Simulation summary

crystal	space group	system	experiment	method	remark	result
Cu$_4$Al	P2$_1$3, cubic	-	-	PBEsol+D3(BJ)	-	R at 589 nm 67.62 %; n at 589 nm 2.289; imaginary part of the refractive index at 589 nm 4.178; n at 193 nm 1.057; imaginary part of the refractive index at 193 nm 1.786
IrNi4Ag3	P3m1	-	-	r²SCAN	doubtful: it includes the strain energy of another functional's geometry	formation energy from the elements 0.2 eV/atom
C$_6$H$_{12}$Se$_2$	P$\bar{1}$, triclinic	-	-	rVV10	doubtful	directionally averaged hole effective mass (harmonic mean) 3.704 m₀
ScSb3Se4Te2	Cm	-2% uniaxial strain along [010]	-	rev-vdW-DF2	-	average volume per atom 28 Å^3/atom
CoSeCl	C2/m, monoclinic	-	-	rVV10	doubtful	directionally averaged hole effective mass (harmonic mean) 1.831 m₀
Ag$_5$Te$_2$Se	C2/c, monoclinic	+2.4% biaxial strain in the (001) plane	-	r²SCAN	-	calculated energy band gap 0.0 eV
HfS$_2$ (hafnium disulphide)	Pca2$_1$, orthorhombic	-	-	OFR2	-	average volume per atom 19 Å^3/atom
Lu$_3$Si$_5$N$_9$O	Pbcm, orthorhombic	-	-	r²SCAN	-	calculated energy band gap 3.2 eV
MgTaCo$_4$Ga$_2$	P4/mmm, tetragonal	+0.75% uniaxial strain along [110]	-	r²SCAN	-	average volume per atom 13 Å^3/atom
Na$_2$MnF$_6$	P$\bar{3}$1m, trigonal	spins alternating (10-10) planes	-	G0W0+BSE	-	binding energy E$_b$ of the lowest-energy direct exciton 5.226 eV; lowest bright exciton energy 5.191 eV
La4NiPdN4	Cmmm	+1.2% biaxial strain in the (001) plane	-	PET-OMat-S (machine-learned potential)	-	average volume per atom 18 Å^3/atom
Fr3CsBrCl3	Amm2	-	-	PBEsol	-	polycrystalline shear modulus in the Voigt-Reuss-Hill approximation 6.01 GPa; Hill-averaged Young's modulus 15.78 GPa; median energy of optical excitations 9.755 eV; polycrystalline Poisson's ratio ν (Hill average) 0.311; longitudinal acoustic velocity (polycrystalline average) 2.178 km/s
TiSe$_2$ (titanium diselenide)	P6$_3$mc, hexagonal	+1.6% biaxial strain in the (0001) plane, other dimensions held	-	r²SCAN+D3(BJ)	-	average nearest-neighbor distance 2.560 Å; shortest bond length from Ti to its first coordination sphere 2.558 Å; distance from Ti to its farthest first-shell neighbor 2.563 Å
Nb4CrFe3	P4/mmm	-	-	PET-OMat-S (machine-learned potential)	-	average volume per atom 15 Å^3/atom
WCr$_2$PtC	P4/mmm, tetragonal	+1% biaxial strain in the (001) plane, other dimensions held	-	r²SCAN	-	net magnetic moment μ 0.0 μB per atom
SnZn$_4$Se$_4$Te	R3m, rhombohedral	-	-	r²SCAN+rVV10	-	density of states within about 0.2 eV of the Fermi energy 0.115 states/eV per atom
Al$_8$N$_4$P$_2$SbAs	Cm, monoclinic	-	-	r²SCAN	-	average volume per atom 15 Å^3/atom
La$_2$Pd$_3$CuSi$_4$	P$\bar{4}$m2, tetragonal	-	-	r²SCAN	-	formation energy from the elements -0.9 eV/atom
Mo$_2$ZnC	R$\bar{3}$m, rhombohedral	-	-	r²SCAN+SOC	-	formation energy from the elements 0.0 eV/atom
bcc hafnium	-	-	-	HSE06	-	density of states within about 0.2 eV of the Fermi energy 1.692 states/eV per atom; avg. Fermi velocity v$_F$ 4.303 10⁵ m/s
Y$_2$ScInN	P4/mmm, tetragonal	-	-	PET-OMat-S (machine-learned potential)	-	C$_{44}$ 76.20 GPa; polycrystalline Poisson's ratio ν (Hill average) 0.200; longitudinal acoustic velocity (polycrystalline average) 5.694 km/s; transverse elastic wave velocity in the polycrystal 3.487 km/s; elastic-constant Debye temperature T$_D$ 415.9 K
ScTiCu	Cmmm, orthorhombic	-	-	r²SCAN	doubtful	formation energy from the elements 0.0 eV/atom
NiAs-type molybdenum mononitride	P6$_3$/mmc, hexagonal	-	MoN (P63mc): volume 10.01 Å³/atom (diffraction)	optB88-vdW	-	average volume per atom 10 Å^3/atom
RbVBr$_6$	F$\bar{4}$3m, cubic	+1.5% uniaxial strain along [001]	-	PBEsol	-	average volume per atom 33 Å^3/atom
ordered Mg$_{0.75}$Zn$_{0.125}$Cd$_{0.125}$Pd	Cmmm, orthorhombic	-	-	PBEsol	-	density of states within about 0.4 eV of the Fermi energy 0.275 states/eV per atom
C$_8$H$_8$Br$_4$	P2$_1$/c, monoclinic	+2.25% biaxial strain in the (001) plane, other dimensions held	-	r²SCAN+D3(BJ)	doubtful	m$_e$* 2.58 m₀
Cu$_2$Ga$_2$Sn	P$\bar{3}$m1, trigonal	-	-	r²SCAN	-	formation energy from the elements 0.1 eV/atom
SrGe$_2$I$_6$	C2/m, monoclinic	-1% biaxial strain in the (001) plane	-	r²SCAN+rVV10	-	unit-cell edge length a 18.43 Å; b 4.336 Å; length of lattice vector c 8.935 Å; crystal density 4.719 g/cm^3; average nearest-neighbor distance 3.026 Å; shortest bond length from I to its first coordination sphere 2.960 Å
Ru$_7$Rh$_2$Ni	P3m1, trigonal	-4.5% biaxial strain in the (0001) plane, other dimensions held	-	optB86b-vdW	-	calculated energy band gap 0.0 eV
AgAuCl4	C2/m	+1.5% uniaxial strain along [001]	-	GW (G₀W₀@PBE)	-	calculated energy band gap 2.6 eV
YCdAsO	P4/nmm, tetragonal	-	-	r²SCAN	-	incompressibility 77 GPa
Ca2CN2H2	P-3m1	-	-	PET-OMat-S (machine-learned potential)	without LO-TO splitting	ω$_{max}$(Γ) 2161 cm-1